DFT results

crystal	symmetry	system	theory	remark	result	experiment
tetragonal Mn4PtPd2Ni3	P4mm	-	MACE-MPA-0 (machine-learned potential)	-	lowest optical-branch frequency at the BZ center (negative for an imaginary mode) 61.86 1/cm	-
trigonal Si4GeSn3	P3m1	+1.6% equibiaxial strain in (0001), other strain components zero	N12	-	density of states within about 0.2 eV of the Fermi energy 0.032 states/eV per atom; elastic strain energy 6.118 meV/atom; ⟨σ∥⟩ (tension positive) 2.492 GPa	-
rhombohedral KInF3	R-3	-	DFT-r2SCAN	-	compression modulus 35 GPa	-
tetragonal Li2BaCrO4	I-42m	parallel spin alignment	DFT-r2SCAN	-	calculated VBM–CBM gap 1.66 eV	-
KCo2F5	Imma	-	PBE+U	-	cell volume per atom 15.2 Å3/atom	-
monoclinic SrScAgTe3	C2/m	-	DFT-PBEsol	-	compression modulus 46 GPa	-
cubic Sc2RuNi	Fm-3m	-	DFT (LDA)	doubtful: it includes the strain energy of another functional's geometry	formation energy -0.56 eV/atom	-
monoclinic CrTa4NbB6	P2/m	-	DFT-PBEsol	-	compression modulus 261 GPa	-
MgCoCu2B	P4/mmm	-	PET-OMat-S (machine-learned potential)	-	formation energy 0.00 eV/atom	-
rhombohedral CdLa2MnO6	R3	ordered R3 structure with 57% unlike-atom pairs	r2SCAN+rVV10	-	calculated VBM–CBM gap 2.64 eV	-
monoclinic Mg2Zn4Se4TeS	Cm	-	DFT-PBEsol	-	directionally averaged hole effective mass (harmonic mean) 0.332 m_0	-
rhombohedral LaLuSbBi	R3m	-	MACE-MPA-0 (machine-learned potential)	-	lowest optical-branch frequency at the BZ center (negative for an imaginary mode) 90.30 1/cm	-
orthorhombic CuNiSbS3	P212121	-	DFT-PBEsol	doubtful: the gap is so narrow that the bands may be inverted	directionally averaged hole effective mass (harmonic mean) 0.571 m_0	-
hexagonal FeS (iron monosulfide)	P63/mmc	-	DFT-HSE06	-	compression modulus 139 GPa	FeS (P-62c): bulk modulus 73 GPa (300 K, compression data)
YSc3Sb3Te	Immm	Immm order with 42% unlike pairs	PET-OMat-S (machine-learned potential)	-	energy difference ΔE with respect to the Amm2 ordered configuration 0.011 meV/atom	-
trigonal NbPtSe2Te2	P-3m1	-	r2SCAN+rVV10	-	formation energy -0.48 eV/atom	-
A15 Ta3Au	-	(111) plane strained biaxially by -1%	PET-OMat-S (machine-learned potential)	-	elastic strain energy 1.361 meV/atom; ⟨σ∥⟩ (tension positive) -1.255 GPa	-
trigonal BaPb2Te3	P-3m1	(0001) plane strained biaxially by -0.5%	evGW0@PBEsol	-	absorption edge at α = 10 μm⁻¹ 2.314 eV; reflectance R at λ = 589 nm 40.40 %; n at 589 nm 4.486; imaginary part of the refractive index at 589 nm 0.105; n at 193 nm 1.002; imaginary part of the refractive index at 193 nm 1.163	-
rhombohedral CaCo3SiGe3O12	R-3	-	PBE0	-	net magnetic moment μ 0.45 μB/atom	-
trigonal BaPbAu2As2	P-3m1	with the lattice vectors of BaCaAu2As2	DFT (LDA)	-	density of states within about 0.2 eV of the Fermi energy 0.142 states/eV per atom	-
orthorhombic CsLuCdSe3	Cmcm	with the lattice vectors of CsLuCdTe3	DFT-r2SCAN	-	CBM effective mass 0.25 m_0	-
cubic MnGa4	Im-3m	(110) plane strained biaxially by -1%	DFT-HSE06	not the ground state	net magnetic moment μ 0.17 μB/atom	-
triclinic NiCO5	P1	+−+− spin arrangement	DFT-HSE06	-	largest atomic spin magnetic moment 1.616 μ_B; ΔE with respect to the FM-start solution 0.447 meV per Ni atom	-
Ti3FeAl4	P4/mmm	-	PBEsol+DMFT	-	calculated VBM–CBM gap 0.00 eV	-